DFT results

Calculations on HgCdMgSe₃ (P3m1, no. 156) (-1.6% biaxial strain in the (11-20) plane) with DFT (PBEsol) (remark: doubtful: the gap is so narrow that the bands may be inverted) yield a m_e* of 0.04 m_e.

With PET-OMat-S (machine-learned potential), we obtain for Co₂Nb (Fd3̄m, no. 227) (+0.5% biaxial strain in the (111) plane) an average volume per atom of 13 Å³ per atom. As measured, unstrained Co2Nb (Fd-3m) has a volume of 12.95 Å³/atom (diffraction).

Calculations on Ti₃HfO₈ (Immm, no. 71) with DFT (PBEsol) yield a mean electronic dielectric constant ε_∞ of 7.037 and a direction-averaged n(0) of 2.653.

Calculations on ZnHgTe₂ (P4̄m2, no. 115) with DFT (PBEsol) yield a lowest zone-center optical phonon frequency (negative if imaginary) of 26.54 cm^-1.

With vdW-DF-cx, we obtain for Y3InN4 (R-3m) an average volume per atom of 14 Å³ per atom.

With optB88-vdW, we obtain for SnCdO₂ (P4/nmm, no. 129) (at 2 GPa) a m_h* (harmonic average over directions) of 0.874 m_e.

With WC, we obtain for Ru₂MoTiN₂ (P4mm, no. 99) (remark: doubtful: it includes the strain energy of another functional's geometry) a heat of formation of -0.1 eV per atom.

With vdW-DF-cx, we obtain for α-VSr₂O₄ (I4/mmm, no. 139) (+1.5% biaxial strain in the (110) plane) a net spin moment of 0.1 Bohr magnetons per atom.